DFT results

Q: What does PBEsol give for LiAuO [Cmme]?
A: The shear sound speed (polycrystalline) is 1.118 km/s and the θD from the mean sound velocity is 155.3 K.

Q: What does PBEsol give for ordered Hf0.5Ti0.5Mo [P2/m] (pressurized to 6 GPa)?
A: The DOS near EF (about ±0.2 eV) is 1.056 states/eV per atom.

Task: estimate the PBE result for YAlN2 [R-3m].
Answer: θD from the mean sound velocity 602.7 K

Q: What does PBEsol give for CaMg2Bi2 [P-3m1] (+1% axial strain along [1-100] at fixed cross-section)?
A: The E(ε) − E(0) is 0.625 meV per atom and the tension-positive uniaxial stress is 0.710 GPa.

Task: estimate the rev-vdW-DF2 result for HfSSe [P3m1].
Answer: cell volume per atom 23.6 Å³ per atom

Task: estimate the MACE-MPA-0+D3(BJ) (machine-learned potential) result for InAl2As2Sb [Cm].
Answer: cell volume per atom 26.3 Å³ per atom

Task: estimate the PBE result for MnRuCo2Pt2Ni2 [P4/mmm].
Answer: E_f -0.03 eV/atom

Task: estimate the PBEsol result for monoclinic ZrO2 (uniaxially strained by +1.5% along [010]).
Answer: cell volume per atom 11.6 Å³ per atom
Measurements on unstrained ZrO2 (P21/c) find a volume of 11.70 Å³/atom (diffraction).

Q: What does optB86b-vdW give for ordered PbS0.75Se0.25 [P2/c] (remark: doubtful: it includes the strain energy of another functional's geometry)?
A: The configurational energy (I4/mmm ordering taken as zero) is -3.243 meV per atom.

Q: What does r2SCAN0 give for KCdCl3 [Pm-3m]?
A: The theoretical E_gap is 4.39 eV.

Q: What does LDA give for Ti3AlC [Pm-3m]?
A: The DOS near EF (about ±0.2 eV) is 0.564 states/eV per atom.

Task: estimate the PET-OMat-S (machine-learned potential) result for Fe3SnSi [R3m].
Answer: bulk modulus B 115 GPa

Q: What does PBEsol give for PbLaAlO4 [I4mm]?
A: The lowest q = 0 optical phonon frequency ν_opt (minus sign if imaginary) is 62.26 1/cm, the mean high-frequency relative permittivity is 6.000, the isotropically averaged refractive index n(λ → ∞) is 2.449 and the Δn (ne − no) is -0.097.

Task: estimate the revTPSS result for Mg3Sb2As2P2 [Cmm2] (uniaxially strained by +1% along [010]).
Answer: DOS near EF (about ±0.2 eV) 0.248 states/eV per atom

Q: What does PBE give for TiMoAl4 [Amm2]?
A: The E_f is -0.30 eV/atom.

Task: estimate the PET-MAD-S 1.6 (machine-learned potential) result for Ti7NbC4 [R3m] (-1.2% (10-10) biaxial strain).
Answer: cell volume per atom 13.2 Å³ per atom

Q: What does PBEsol give for ordered Sn0.5Si0.5O2 [Cmmm] (pressurized to 5 GPa)?
A: The CBM effective mass is 0.28 m₀.

Task: estimate the PBEsol result for Ga7AlN8 [P3m1] (-1% biaxial strain in the (0001) plane).
Answer: cell volume per atom 11.1 Å³ per atom

Task: estimate the HSE06@PBE result for Na6LiAgS4 [C2/m] (-1% (010) biaxial strain).
Answer: theoretical Eg^dir 3.662 eV

Q: What does PET-MAD-S 1.6 (machine-learned potential) give for SnC [P63mc] (initial symmetry P63mc, configuration 2)?
A: The E_f is 0.73 eV/atom.

Q: What does SevenNet-0 (machine-learned potential) give for ordered W0.5Mo0.5N [P3m1] (+1% (0001) biaxial strain)?
A: The E(ε) − E(0) is 3.921 meV per atom and the half-trace of the in-plane stress tensor (compression negative) is 5.912 GPa.

Q: What does PBE give for TaRuO4 [P21/c]?
A: The E_f is -1.80 eV/atom.

Q: What does PBE give for InAl2N3 [P3m1] (remark: without LO-TO splitting)?
A: The top zone-centre optical mode is 763 1/cm.

Task: estimate the PBEsol result for LaYRu4Sb4 [C2/m].
Answer: DOS near EF (about ±0.2 eV) 0.499 states/eV per atom

Task: estimate the PBE result for HfSi2O6 [C222].
Answer: D_calc 3.534 g/cm3, mean nearest-neighbor separation 1.664 Å, lattice parameter a 5.213 Å, unit-cell edge length b 9.901 Å, cell length c 6.020 Å and ⟨dNN⟩ (Hf site, 4-fold coordination) 1.947 Å

Q: What does PBEsol give for Ti2AlC MAX phase (pressurized to 12 GPa)?
A: The DOS near EF (about ±0.2 eV) is 0.344 states/eV per atom.

Q: What does PBEsol give for soda niter (NaNO3) (+1.5% (0001) biaxial strain) (remark: without LO-TO splitting)?
A: The top zone-centre optical mode is 1409 1/cm.
Experimentally, NaNO3 (R-3c) has a highest zone-centre phonon of 1384 cm⁻¹ (powder, film, micro-Raman).

Task: estimate the PW91 result for WMo2ReS8 [P-6m2] (+3% axial strain along [11-20] at fixed cross-section).
Answer: DOS near EF (about ±0.4 eV) 0.264 states/eV per atom

Task: estimate the SevenNet-0 (machine-learned potential) result for VZn2Ge [P4/mmm] (remark: doubtful: it relaxed to a cell whose proportions differ from the given one's by over 8%).
Answer: modulus of rigidity (Hill average) 29.06 GPa, Hill-averaged Young's modulus 81.42 GPa, elastic modulus C11 178.5 GPa, elastic modulus C12 159.8 GPa, elastic modulus C13 108.6 GPa and elastic modulus C33 152.0 GPa

Q: What does PBE give for WNb [Pm-3m] (pressurized to 16 GPa)?
A: The lattice parameter a is 3.174 Å, the D_calc is 14.37 g/cm3, the mean nearest-neighbor separation is 2.749 Å, the smallest first-neighbour distance of niobium is 2.749 Å, the distance from niobium to the furthest atom in its first coordination sphere is 2.749 Å and the volumetric change is -5.909 %.

Task: estimate the PBEsol result for PtGe2 [Pnnm] (+2% (001) biaxial strain).
Answer: cell volume per atom 17.7 Å³ per atom
Experimentally, unstrained PtGe2 (Pnnm) has a volume of 17.39 Å³/atom (diffraction).

Q: What does PBE give for HfGeN2 [P4/mmm]?
A: The bulk modulus B is 189 GPa.